DFT results

Cs2GeBr3Cl2I in Cm; PBEsol; volume per atom: 34.1 Å3/atom
Pb3HfTiMnO9 in P3m1, No. 156; mBJ; total magnetic moment per atom: 0.20 Bohr magnetons per atom
Hf2CoIn in P4/mmm, spins alternating (110) planes; HISS; density of states within about 0.4 eV of the Fermi energy: 0.629 states/eV per atom; maximum local spin moment: 1.775 μ_B
alpha-B in R-3m, No. 166, +1.6% biaxial strain in the (11-20) plane; GLLB-SC; electron effective mass m*: 0.57 m0; vs expt.: unstrained B (β-rhombohedral, R-3m): electron mass = 4.5 m_e
AgCu2BiSe4 in I-42m, No. 121; SG4; volume per atom: 24.2 Å3/atom
SnPt3Se8 in C2/m, +3.38% shear strain between [010] and [100]; rev-vdW-DF2 (remark: doubtful: it relaxed to a cell whose proportions differ from the given one's by over 8%); density of states within about 0.4 eV of the Fermi energy: 0.237 states/eV per atom; strain energy: 1.882 meV atom⁻¹; stress in shear: 0.803 GPa
L12 Fe3Ge; LDA; density of states within about 0.2 eV of the Fermi energy: 1.162 states/eV per atom; mean magnitude of the group velocity on the Fermi surface: 1.869 10⁵ m/s; spin polarization near the Fermi level: -42.30 %; maximum local spin moment: 1.853 μ_B; magnetocrystalline anisotropy energy (positive for an easy axis): 0.000 meV atom⁻¹; Ku: 0.000 MJ/m³; vs expt.: ordered moment = 2.2 μB (for Fe, magnetization and Mossbauer spectroscopy)
Ti4MnCu3 in P4/mmm; r2SCAN; density of states within about 0.2 eV of the Fermi energy: 0.700 states/eV per atom; spin polarization near the Fermi level: 2.92 %; maximum local spin moment: 0.821 μ_B
pyrite-type SiN2, +1.2% uniaxial strain along [001]; PET-OMat-S (machine-learned potential); volume per atom: 7.5 Å3/atom
SrHg2Ga2 in P4/nmm, +1% biaxial strain in the (110) plane; r2SCAN; volume per atom: 24.1 Å3/atom
TiSn2Te6 in R-3, No. 148, R-3 order with 33% unlike pairs; r²SCAN+D3(BJ); E_form: -0.34 eV atom⁻¹
BaCrV2O8 in P-3m1, No. 164; r2SCAN; total magnetic moment per atom: 0.17 Bohr magnetons per atom
HfTiZr4Ga4 in P4/m, No. 83; r2SCAN (remark: doubtful); c: 3.784 Å
HfPb2 in Cmcm, No. 63; PBEsol (remark: doubtful); density of states within about 0.2 eV of the Fermi energy: 0.394 states/eV per atom
GeSi5 in P3m1, +2.4% uniaxial strain along [11-20]; PET-MAD-S 1.6 (machine-learned potential); strain energy: 5.130 meV atom⁻¹; uniaxial tensile stress (negative in compression): 3.278 GPa
Hf2ZrSiS8 in P-42m, No. 111; PBEsol (remark: without LO-TO splitting); maximum zone-center phonon frequency (no LO-TO splitting): 460 1/cm
higher manganese silicide Mn4Si7, -0.8% uniaxial strain along [001]; r2SCAN; harmonic average of the effective mass of holes over crystal directions: 1.898 m0; strain energy: 0.891 meV atom⁻¹; uniaxial tensile stress (negative in compression): -3.080 GPa
Pd6Au5In in P2/m; MACE-MPA-0 (machine-learned potential); polycrystalline shear modulus in the Voigt-Reuss-Hill approximation: 36.34 GPa; Hill-averaged Young's modulus: 100.2 GPa; Voigt-Reuss-Hill Poisson ratio ν_VRH: 0.379; polycrystalline P-wave velocity: 3.612 km s⁻¹; transverse acoustic velocity vT in polycrystalline form: 1.597 km s⁻¹; Debye temperature derived from elastic moduli: 209.2 K
VNb9 in P4/mmm, No. 123; PBEsol; density of states within about 0.2 eV of the Fermi energy: 1.550 states/eV per atom
Co5Si in Cmmm, No. 65; PBEsol+DMFT; maximum long-time d-shell magnetic moment in the paramagnetic phase: 0.487 μ_B; largest instantaneous d-shell magnetic moment: 1.513 μ_B; mass enhancement factor: 1.782
BaAu2 in P6/mmm; PBEsol; K0: 53 GPa
GaAl2N2As in P3m1, No. 156; r2SCAN; density of states within about 0.4 eV of the Fermi energy: 0.113 states/eV per atom
MgHg5Se2Te4 in P3m1, No. 156; PET-OMat-S (machine-learned potential); K0: 35 GPa
MgAuSb in P63mc, No. 186; MACE-MPA-0 (machine-learned potential); K0: 50 GPa